DFT results

Hf2In3La (P4/mmm) was studied in DFT-PBEsol, where its formation energy per atom equals -0.22 eV/atom.
Within DFT-PBEsol, As2CdMgO8Sr (R3) is found to have a formation energy per atom of -1.87 eV/atom.
Within optB88-vdW, Co2Ni2Pd (C2/m) (remark: doubtful: it includes the strain energy of another functional's geometry) is found to have a formation energy per atom of 0.07 eV/atom.
Within DFT-PBEsol, Ru2SbZr (P4/mmm) is found to have a compression modulus of 206 GPa.
Within rev-vdW-DF2, ordered Ba5In0.5Ga0.5 (I4/mmm) is found to have an electronic density of states near the Fermi level (within about 0.4 eV) of 1.323 states/eV per atom.
CuP3Si2 (Imm2) (-1% biaxial strain in the (100) plane) was studied in DFT-r2SCAN, where its lattice parameter a equals 3.702 Å, its b equals 10.91 Å, its c equals 5.217 Å, its D_calc equals 3.351 g/cm³, its mean nearest-neighbor separation equals 2.221 Å and its shortest Cu–X distance (X in the first shell) equals 2.245 Å.
Ni2GeO4 (Fd-3m) (at 12 GPa) was studied in MS-B86bl, where its V/N equals 9.6 Å³/atom.
F6GaV (R-3) (+2.25% biaxial strain in the (0001) plane, other dimensions held) was studied in TM, where its largest atomic spin magnetic moment equals 1.830 Bohr magnetons, its E(ε) − E(0) equals 0.715 meV atom⁻¹ and its mean in-plane normal stress in the tension-positive convention equals 1.637 GPa.
D022 Ni3V was studied in DFT-PBEsol, where its min. optical phonon freq. at Γ (imag. as negative) equals 214.3 cm⁻¹.
At2HSc (P63/mmc) (on the lattice of YHAt2) was studied in DSH, where its calculated band gap Eg equals 3.12 eV.
Within r2SCAN+D3(BJ), AsGeInS (P3m1) is found to have a V/N of 25.2 Å³/atom.
Ca4I2STe (P2/m) was studied in PBEsol+D3(BJ), where its electronic density of states near the Fermi level (within about 0.4 eV) equals 0.507 states/eV per atom.
Ge2Pt (Fm-3m) (on the lattice of PtSn2) was studied in DFT-PBEsol (remark: doubtful), where its mean magnitude of the group velocity on the Fermi surface equals 7.131 10⁵ m/s.
Within DFT-HSE06, RbCrF6 (R-3) is found to have a min. optical phonon freq. at Γ (imag. as negative) of -180.2 cm⁻¹.
Within vdW-DF-cx, φ-AgIn2 (at 2 GPa) is found to have a V/N of 21.4 Å³/atom. In experiments on AgIn2 (I4/mcm) at ambient pressure, the volume is 22.17 Å³/atom (diffraction).
Within PBE0+SOC, Pb3S2Se2Sn (Cmmm) is found to have a calculated band gap Eg of 0.28 eV.
HfOS (P4/nmm) was studied in DFT-r2SCAN (remark: without LO-TO splitting), where its highest Γ-point phonon frequency equals 602 cm⁻¹.
ordered Ga0.75Al0.25Sb0.25P0.75 (Pm) was studied in MACE-MPA-0 (machine-learned potential) (remark: without LO-TO splitting), where its highest Γ-point phonon frequency equals 379 cm⁻¹.
Cl3FH2Na2 (Pm) was studied in DFT-PBEsol, where its CBM effective mass equals 0.46 m_0.
Within HISS, Ba3Hf2PbO9 (P-3m1) is found to have a calculated band gap Eg of 5.50 eV.
ordered MgSe0.5Te0.5 (P4/mmm) was studied in DFT-HSE06, where its calculated band gap Eg equals 1.43 eV.
Ba2O6SnTi (Fm-3m) was studied in MS2, where its V/N equals 13.4 Å³/atom.
GaRhRuZr (F-43m) (+3.38% shear strain between [110] and [001]) was studied in SevenNet-l3i5 (machine-learned potential) (remark: without LO-TO splitting), where its highest Γ-point phonon frequency equals 189 cm⁻¹.
Within DFT-r2SCAN, BaO6Sb2 (C2/m) is found to have a D_calc of 5.451 g/cm³, a mean nearest-neighbor separation of 2.025 Å, a lattice parameter a of 10.01 Å, a b of 4.032 Å, a c of 7.980 Å and a β (conventional cell) of 115.6 deg.